First-principles data

According to PBEsol, InNiMg5 in P4/mmm (-0.75% biaxial strain in the (001) plane) (remark: doubtful) has a strain-induced change in total energy of 0.484 meV/atom.

According to r²SCAN, Sn3Pd in Cmce (+1% biaxial strain in the (100) plane) has a unit-cell edge length a of 17.18 Å, a length of lattice vector b of 6.574 Å, a c lattice constant of 6.598 Å, a crystallographic density Dx of 8.245 g/cm³, a mean nearest-neighbour (NN) spacing of 2.831 Å and a d_min(Pd–first shell) of 2.816 Å. When Sn3Pd (Cmce) is measured, a = 17.2, b = 6.47, c = 6.5 Å (diffraction, on the paper's own axes).

At the HSE06 level, VNa3Se4 in Immm shows a theoretical bandgap energy of 2.19 eV.

According to PBEsol, ordered Hf1.5Ti0.5Pt3 in Amm2 has an average volume per atom of 16.8 A^3/atom.